Calculated properties

Within DFT (r2SCAN), ErOsSi in P-62m, hexagonal is found to have an atomic volume of 17 Å³/atom.

CaLu2O4 in Cmcm, orthorhombic was studied in DFT (r2SCAN), where its atomic volume equals 13 Å³/atom. Experiment gives CaLu2O4 (Pnma) a volume of 13.29 Å³/atom (diffraction).

The (0001) surface of BaPd2Ag in R-3m was studied in DFT (r2SCAN), where its surface formation energy equals 0.7 J m⁻².

Ba2AgAu in Amm2 was studied in DFT (r2SCAN), where its enthalpy of formation equals -0.5 eV atom⁻¹.

AlN in R-3, rhombohedral was studied in DFT (r2SCAN), where its atomic volume equals 12 Å³/atom. In the lab, AlN (P63mc) shows a volume of 10.43 Å³/atom (diffraction).

the Th3Rh2B2C3(112) surface in I4/mmm, tetragonal was studied in DFT (r2SCAN), where its surface formation energy equals 1.5 J m⁻².

Within the study of doping limits (r²SCAN+rVV10, against HSE06's band edges), CsZnScTe3 in Cmcm, orthorhombic is found to have a p-type doping limit above the VBM of -0.68 eV and an n-type pinning energy below the CBM of 0.27 eV.

LaAuSi in P6_3/mmc, hexagonal was studied in DFT-PBE, where its enthalpy of formation equals -0.9 eV atom⁻¹.

Hf3Ti2Sn3 in P63/mcm was studied in DFT (r2SCAN), where its total magnetic moment per atom equals 0.0 Bohr magnetons per atom.

Within DFT-PBE, ScNi4Ga2 in P4_2/mnm, tetragonal is found to have a total magnetic moment per atom of 0.0 Bohr magnetons per atom.

Within DFT (r2SCAN), BaTa2O3(AsO4)2 in R32 is found to have a total magnetic moment per atom of 0.0 Bohr magnetons per atom.

SmIr2Si2 in I4/mmm, tetragonal was studied in DFT (r2SCAN) (remark: 4f moments left out), where its total magnetic moment per atom equals 0.0 Bohr magnetons per atom.

kotoite (Mg3(BO3)2) was studied in DFT-PBEsol, where its enthalpy of formation equals -2.7 eV atom⁻¹.

SrMgH4 in Cmc21 was studied in DFT (r2SCAN), where its theoretical band gap equals 3.2 eV.

AgCuBr2 in I-42d, tetragonal was studied in r²SCAN+rVV10, where its atomic volume equals 26 Å³/atom.

Within DFT (r2SCAN), KNdTi2O6 in P4/mmm, tetragonal is found to have an enthalpy of formation of -3.2 eV atom⁻¹.

Within learned potential, on a structure that it relaxed and DFT didn't, the NbZnGa(001) surface in I4_1/amd, tetragonal is found to have a hydrogen adatom adsorption energy Ead predicted by an ML potential on its own relaxed structure of -0.26 eV, a nitrogen adatom adsorption energy Ead predicted by an ML potential on its own relaxed structure of -1.04 eV and an E_ads(H) − E_ads(N) (MLIP relaxation and energies) of 0.79 eV.

Within r²SCAN (on a learned potential's structures, which DFT didn't relax again where its forces were small, with any size correction from that potential's own relaxations), tetragonal Na3SbS4 in P-421c (ion: Na, by: vacancy, directions: 3) is found to have a migration barrier Em for 3D Na diffusion by the vacancy mechanism of 0.15 eV.

ReRh2Ir in P4mm, tetragonal was studied in DFT (r2SCAN), where its theoretical band gap equals 0.0 eV.

Within VASP (PBEsol), B-doped diamond (C) with N_B = 10^19.05 cm⁻³ and T_growth = 1700 °C is found to have a log₁₀ of the valence-band hole concentration in cm⁻³ of 17.79, a log10 dopant solubility [cm^-3] of 20.32 and a supersaturation in energy terms of -1.05 eV.

Within our DFT code (PBEsol), HfO2: monoclinic HfO2 with 2 C and 1 N added, and 1 O removed, in charge state +1, structure a4d70b is found to have an energy relative to the initial configuration of -1.58 eV.

Within DFT (r2SCAN), Rh7Ir2Au in P4/mmm, tetragonal is found to have a calculated density of 15.22 g/cm3, a formation energy ΔEcp relative to the most competing phases of 42 meV/atom, a cohesive energy per atom of 5.53 eV atom⁻¹ and a Fermi-level density of states of 1.10 per eV per atom.

rhombohedral CrCl3 in R-3 was studied in r²SCAN+rVV10 (remark: the magnetic order is undecided), where its maximum local magnetic moment equals 2.70 μB, its saturation magnetization equals 0.40 T and its energy change from FM to the most stable non-FM ordering equals 0.0 meV per magnetic atom. Measurements on CrCl3 (R-3) find an ordered moment of 2.86 μB (for Cr, at 5.5 K, by neutron diffraction, on a single crystal) and a saturation magnetisation of 0.39 T (BiI3 type).

orthorhombic GeSe was studied in r²SCAN+D4, where its atomic volume equals 24 Å³/atom. Measurements on it find a volume of 22.91 Å³/atom (diffraction).